NiSi [C2/m]
functional: HSE06
remark: doubtful: it includes the strain energy of another functional's geometry
heat of formation: -0.43 eV/atom
measured: NiSi (Pnma): formation enthalpy = -21.41 kcal/mol, or -0.4642 eV/atom (298 K)

ZnNi2Mn [I4/mmm]
functional: PET-OMat-S (machine-learned potential)
heat of formation: -0.20 eV/atom

ZnSr2NAs [P2_1/m]
functional: PET-OMAD-S (machine-learned potential)
heat of formation: -0.87 eV/atom

RuCaO3 [P6_322]
functional: MACE-MPA-0 (machine-learned potential)
heat of formation: -1.95 eV/atom

Al4AgTi3 [P2/m]
functional: PBEsol
heat of formation: -0.32 eV/atom

ZrCaO3 [Cmcm]
functional: HSE06
heat of formation: -3.36 eV/atom
measured: ZrCaO3 (Pnma): formation enthalpy = -1767 kJ/mol, or -3.662 eV/atom (298 K, Kubaschewski's thermochemical tables)

MoHfTi2C4 [C2/m]
functional: mBEEF
remark: doubtful: it includes the strain energy of another functional's geometry
heat of formation: -0.71 eV/atom

Pb2ClF5 [I4mm]
functional: r²SCAN
heat of formation: -2.06 eV/atom

Cu3AgHg2Sn2S4Se4 [P1]
functional: PET-OMAD-S (machine-learned potential)
heat of formation: -0.26 eV/atom

Zn4Mg4SeTe7 [Pmm2]
functional: LDA
heat of formation: -0.63 eV/atom

FrCs3CuBr3 [Amm2]
functional: HSE06
heat of formation: -1.35 eV/atom

chalcopyrite ZnSiSb2
functional: optB88-vdW
remark: doubtful: it includes the strain energy of another functional's geometry
heat of formation: 0.05 eV/atom

WLiNaO4 [R3]
functional: r²SCAN
heat of formation: -2.35 eV/atom

ThLi2K2S4 [C2/m]
functional: PBEsol
heat of formation: -1.60 eV/atom

Sn2PbK2Se4 [C2/m]
functional: r²SCAN
heat of formation: -0.83 eV/atom

Au2WTa5 [P-4m2]
functional: PET-OMAD-S (machine-learned potential)
heat of formation: -0.02 eV/atom

Co2MoNbSi2 [Pmn2_1]
functional: PET-OMat-S (machine-learned potential)
heat of formation: -0.62 eV/atom

PdGeSe [Pca2_1]
functional: r²SCAN
heat of formation: -0.45 eV/atom

Mn2Ga2Si [P-3m1]
functional: rMS-RPBEl
remark: doubtful: it includes the strain energy of another functional's geometry
heat of formation: -0.17 eV/atom

Mg9Si5 [P6_3/m]
functional: HSE06
remark: doubtful: it includes the strain energy of another functional's geometry
heat of formation: -0.13 eV/atom

Sn4AuSb2 [C2/m]
functional: vdW-DF
remark: doubtful: it includes the strain energy of another functional's geometry
heat of formation: 0.14 eV/atom

AuPt [Cmmm]
functional: PET-MAD-S 1.6 (machine-learned potential)
heat of formation: 0.04 eV/atom

Y3Se2S2 [C2/m]
functional: MACE-MPA-0 (machine-learned potential)
heat of formation: -2.00 eV/atom

Al5Pt2Co2Ru [Amm2]
functional: r2SCAN+rVV10
remark: doubtful: it includes the strain energy of another functional's geometry
heat of formation: -0.76 eV/atom

GaWSe4 [C2/m]
functional: PBEsol
heat of formation: -0.32 eV/atom

CaSrSe3S [Aem2]
functional: WC
remark: doubtful: it includes the strain energy of another functional's geometry
heat of formation: -1.36 eV/atom

Ca2Rh6B [Fm-3m]
functional: r2SCAN+rVV10
heat of formation: -0.35 eV/atom

ZnCu2I4 [I-42m]
functional: PBEsol
heat of formation: -0.49 eV/atom

Al2CuNi2Ti [Amm2]
functional: HSE06
remark: doubtful: it includes the strain energy of another functional's geometry
heat of formation: -0.41 eV/atom

NiCoMo2Ti4 [I4/mmm]
functional: HSE06
remark: doubtful: it includes the strain energy of another functional's geometry
heat of formation: -0.15 eV/atom

TaAsO5 [P4/n]
functional: SevenNet-l3i5+D3(BJ) (machine-learned potential)
heat of formation: -2.03 eV/atom

Ti2CF2 MXene
functional: mBEEF
remark: doubtful: it includes the strain energy of another functional's geometry
heat of formation: -2.34 eV/atom